Calculated properties

CsKBr₂ in R3̄m, No. 166 / DFT-HSE06 / calculated bandgap 5.27 eV
niccolite (NiAs), (112̄0) surface, t_film = 7.3 Å / revPBE+SOC / average DOS within approximately ±0.4 eV of the Fermi level 0.630 states/eV per atom
Ag, (001) film, about 10 Å thick, with Ir for the outermost Ag / DFT-PBE (remark: doubtful) / average DOS within approximately ±0.2 eV of the Fermi level 0.994 states/eV per atom
c-BP, (110) surface, t_film = 16.1 Å / DFT-PBEsol (remark: doubtful: it includes the strain energy of another functional's geometry) / surface energy γ 2.18 J/m^2
HfW3O8 in Pmmm / DFT-r2SCAN / average DOS within approximately ±0.4 eV of the Fermi level 0.441 states/eV per atom
ScSbSe₂Te, ultrathin sheet / GLLB-SC / calculated bandgap 1.06 eV
Zn₂SnGeO₆ in R3, No. 146, neutral antisite Sn on the Ge sublattice (Sn_Ge), vs. pure elements, 40 atoms/cell / DFT-PBE / E_form 0.10 eV
TaCu in R-3m, (11-20) surface, 6.9 Å film / DFT-PBEsol / mean NN distance 2.580 angstrom / vertical distance between the film's topmost and bottommost nuclei 5.292 angstrom / smallest interatomic separation 2.472 angstrom
AuAg₆ in R3̄, No. 148 / DFT-PBEsol / lowest zone-center optical phonon frequency (negative if imaginary) 83.96 cm⁻¹
nadorite (PbSbO₂Cl), (100) surface, t_film = 8.5 Å / r2SCAN+rVV10 / ionization energy 6.02 eV
GeSiO₄ in Cmmm, No. 65, (010) surface, t_film = 9.2 Å / DFT-PBEsol / calculated lowest direct band-gap energy E_dir 1.944 eV
AlPb11S4Se4Te4 in P3m1 / DFT-r2SCAN / length of lattice vector a 8.812 angstrom / c-axis lattice parameter 10.66 angstrom
CuPt-ordered InAlP₂, neutral antisite In on the Al sublattice (In_Al), supercell size: 28 atoms / DFT-PBEsol / calculated largest spacing between adjacent energy levels near the Fermi level 1.324 eV / calculated E_gap (HOMO-LUMO) 1.324 eV; vs observed: In0.5Al0.5P (zincblende random alloy, F-43m): smallest direct gap 2.6 eV (film, low-temperature optical absorption)
TiMoSi₂ in P2₁/m, No. 11, (010) surface, t_film = 9.9 Å / vdW-DF-cx (remark: doubtful: it includes the strain energy of another functional's geometry) / surface energy γ 2.40 J/m^2
GeSi₅ in P1̄, No. 2, As incorporated on the Ge sublattice (As_Ge), 1 out of 4 / DFT-PBE (remark: doubtful) / substitution energy E_sub 0.34 eV
TaW2C3 in P-6m2, (11-20) surface, 8.8 Å film / DFT-PBEsol / workfunction 4.53 eV
AgAu in P4/mmm, No. 123, (101) surface, t_film = 11.7 Å / DFT-r2SCAN / workfunction 4.74 eV
Mg₃CdO₄ in P4̄3m, No. 215 / SevenNet-l3i5+D3(BJ) (machine-learned potential) / transverse sound velocity v_t of the polycrystalline aggregate 2.949 km s⁻¹ / elastic Debye temperature θ_D 420.0 K
CoWP in Pnma, (010) surface, 5.6 Å film / DFT-PBE / surface energy γ 2.44 J/m^2
VNiSi in F4̄3m, No. 216, (110) surface, t_film = 3.8 Å / DFT-PBEsol / largest on-site spin moment 0.895 μB
wurtzite BeTe, Bi incorporated on the Te sublattice (Bi_Te), 1 out of 18 / DFT-PBEsol / substitution energy E_sub 2.29 eV
Mg4Al3InP4O20 in P1 / DFT-PBEsol / max. Γ phonon freq. (computed cell) 1135 cm⁻¹
GeSi₄C₅ in I4̄m2, No. 119, Ga incorporated on the Ge sublattice (Ga_Ge), 1 out of 5 / DFT-PBE / length of lattice vector a 3.135 angstrom / c-axis lattice parameter 22.25 angstrom / ⟨d_NN⟩ (dopant site, 4-fold coordination) 2.036 angstrom / volume change per atom 0.308 %
GeSi₃ in Pmm2, No. 25, In incorporated on the Si sublattice (In_Si) (site 2 of 3), in-plane biaxial strain of +1%, (100) orientation (pseudocubic {110}), 1-in-24 substitution / PET-OMAD-S (machine-learned potential) / substitution energy E_sub 0.91 eV